rocksalt CsI was studied in PET-MAD-S 1.6 (machine-learned potential), where its cell volume per atom equals 59 Å³/atom. Experimentally, CsI (Pm-3m) has a volume of 47.62 Å³/atom (diffraction).

Within PBE, Mn3Co3Pt2 (P-4m2) (-0.5% uniaxial strain along [001]) is found to have a cell volume per atom of 13 Å³/atom.

O6Si2Sn (C2) was studied in SevenNet-0 (machine-learned potential), where its cell volume per atom equals 15 Å³/atom.

gamma′-AlNi3 (Pm-3m) was studied in SevenNet-l3i5 (machine-learned potential), where its cell volume per atom equals 11 Å³/atom.

Se2Zr (P2_1/c) was studied in PET-OMAD-S (machine-learned potential), where its cell volume per atom equals 22 Å³/atom.

α-Bi2SeO5 (Aem2) was studied in PBE+D3(BJ), where its cell volume per atom equals 16 Å³/atom. When it is measured, the volume is 15.91 Å³/atom (293 K, diffraction).

Within EAM (force field), CoAgCuAl (I-4m2) (+2% biaxial strain in the (001) plane) is found to have a cell volume per atom of 15 Å³/atom.

Cd2Te3Zn (P3m1) (-2.4% equibiaxial strain in (0001)) was studied in PBEsol, where its cell volume per atom equals 31 Å³/atom.

HfSSe (C2/m) was studied in rev-vdW-DF2, where its cell volume per atom equals 24 Å³/atom.

Zr2AlC MAX phase (P63/mmc) (-1% uniaxial strain along [0001]) was studied in r²SCAN, where its cell volume per atom equals 17 Å³/atom.

InGa2N3 (Cm) was studied in PET-OMat-S (machine-learned potential), where its cell volume per atom equals 13 Å³/atom.

Si4TaTi (F222) (under an applied pressure of 2.5 GPa) was studied in vdW-DF2, where its cell volume per atom equals 15 Å³/atom.